| Crystal | Space group | Case | Theory | Remark | Result | expt. |
|---|---|---|---|---|---|---|
| In4RhSc5 (101) | No. 123 | 12.5-Å-thick slab | DFT-LDA | doubtful | spin polarisation near the Fermi level 1.51 % | - |
| AgW3 | No. 221 | Nb-for-W substitution, 1 in every 24 substituted | r²SCAN | - | density of electronic states g(E) within roughly 0.4 eV on either side of the Fermi level 0.571 states/eV per atom | - |
| TaNb2VO8 | No. 44 | - | GGA-PBEsol | not the ground state | density of electronic states g(E) within roughly 0.4 eV on either side of the Fermi level 0.480 states/eV per atom; spin polarisation near the Fermi level 21.63 %; maximum site-projected spin moment 1.614 μB | - |
| Rh3Mn2Sb | No. 164 | - | HSE | - | density of electronic states g(E) within roughly 0.2 eV on either side of the Fermi level 0.210 states/eV per atom; spin polarisation near the Fermi level 70.34 %; maximum site-projected spin moment 4.230 μB | - |
| TaZrHfS6 | No. 149 | isolated sheet, number of layers: 1 | HSE06+D3(BJ) | - | vacuum work function 5.22 eV | - |
| VMg4O5 (001) | No. 87 | 4.2-Å-thick slab | r²SCAN | not the ground state | magnetization M 0.30 μ_B/atom | - |
| AlGa2ScO6 (001) | No. 15 | 7.7-Å-thick slab | DFT-LDA | - | EA 4.38 eV | - |
| Al2CoRu2 (001) | No. 139 | 14.0-Å-thick slab | HSE | - | magnetization M 0.60 μ_B/atom | - |
| In3AgSb2Te2 | No. 115 | neutral In-on-Te antisite defect, 32-atom supercell, referenced to the pure elements | HSE | doubtful: it includes the strain energy of another functional's geometry | E_form 2.31 eV | - |
| Ag4Sr | No. 139 | - | r²SCAN | - | density of electronic states g(E) within roughly 0.2 eV on either side of the Fermi level 0.346 states/eV per atom | - |
| KAgReBr5Cl | P1 | - | GGA-PBEsol | - | enthalpy of formation -0.76 eV atom⁻¹ | - |
| chalcopyrite CdSnP2 | I-42d | - | HSE | - | calculated maximum bandgap in the neighbourhood of the Fermi energy 1.169 eV; calculated electronic gap between occupied and empty levels 1.169 eV | band gap = 1.17 eV (chalcopyrite, direct, lowest interband transition A) |
| Sn2Au3Sb2 | No. 12 | - | HSE | - | calculated band gap E_g 0.00 eV | - |
| AuNiMn4N2 | No. 187 | - | r²SCAN | doubtful | VRH shear modulus G 97.18 GPa; E_Hill 233.1 GPa; second-order elastic constant C11 251.1 GPa; second-order elastic constant C12 50.95 GPa; second-order elastic constant C13 69.54 GPa; second-order elastic constant C33 285.2 GPa | - |
| barium titanium oxide | No. 11 | - | rigid-ion Morse (force field) | - | volume 20.0 Å3/atom | BaTiO3 (R3m): volume = 12.84 Å³/atom (diffraction) |
| B3NPAs (010) | No. 8 | 7.4-Å-thick slab | SG4 | doubtful: it includes the strain energy of another functional's geometry | surface energy 0.09 J m-2 | - |
| Rh3WMg2 | No. 123 | Zn-for-Mg substitution, 1 in every 8 substituted | vdW-DF3-opt1 | - | density of electronic states g(E) within roughly 0.4 eV on either side of the Fermi level 0.617 states/eV per atom | - |
| manganese gallium oxide (010) | No. 12 | 4.5-Å-thick slab | HSE | not the ground state | surface energy 1.35 J m-2 | - |
| TaRhO4 | No. 13 | - | HSEsol | - | calculated maximum bandgap in the neighbourhood of the Fermi energy 2.218 eV; calculated electronic gap between occupied and empty levels 2.218 eV | - |
| Pd3Te2 | - | (010) slab, thickness ≈ 11 Å, Se substituted for the outermost Te | GGA-PBEsol | - | vacuum work function 4.83 eV | - |
| Sn3HfS5Se3 | No. 6 | neutral Se monovacancy (next to 1 Hf and 2 Sn), 36-atom supercell, referenced to the pure elements | rVV10 | - | E_form 1.27 eV | - |
| Ga3As2Sb | No. 146 | neutral Sb self-interstitial, 24-atom supercell, referenced to the pure elements | GGA-PBEsol | - | E_form 2.86 eV | - |
| Sn3AgPd12 | No. 123 | - | HSE | - | density of electronic states g(E) within roughly 0.4 eV on either side of the Fermi level 0.455 states/eV per atom | - |
| CuNiO2 | C2/m | (100) surface, 7.2 Å film | HSE | doubtful | calculated band gap E_g 2.75 eV | CuNiO2 (phase not stated): band gap = 2.4 eV (sol-gel film, grain size 115 nm) |
| Cu2PdPt | - | (110) slab, around 8 Å in thickness | r²SCAN | - | vacuum work function 5.21 eV | - |
| ZrBe2 (10-11) | No. 191 | 9.2-Å-thick slab | mTASK | - | density of electronic states g(E) within roughly 0.2 eV on either side of the Fermi level 0.433 states/eV per atom | - |
| Cu3NiCo2 | No. 156 | Fe-for-Cu substitution (site 1 of 6), doped with 16.7% iron | vdW-DF-cx | doubtful: the cells may be in different spin or electronic states, so their differences needn't come from the stated change | spin polarisation near the Fermi level -49.87 %; total magnetization of the cell 9.334 μB | - |
| Pt2TaSe2S3Te | No. 8 | - | GGA-PBEsol | - | density of electronic states g(E) within roughly 0.4 eV on either side of the Fermi level 0.307 states/eV per atom | - |
| InRh8 (110) | No. 139 | 11.5-Å-thick slab | r2SCAN+rVV10 | - | density of electronic states g(E) within roughly 0.2 eV on either side of the Fermi level 1.538 states/eV per atom | - |
| GaMgSrGe2 | No. 119 | neutral Mg monovacancy, 25-atom supercell | rev-vdW-DF2 | - | density of electronic states g(E) within roughly 0.4 eV on either side of the Fermi level 0.362 states/eV per atom | - |
| Rh5FeMg4 | No. 123 | - | GGA-PBEsol | - | cell parameter a 3.052 Å; c 15.33 Å | - |
| Rh2Mg2Si | No. 127 | - | BEEF-vdW | - | density of electronic states g(E) within roughly 0.4 eV on either side of the Fermi level 0.398 states/eV per atom | - |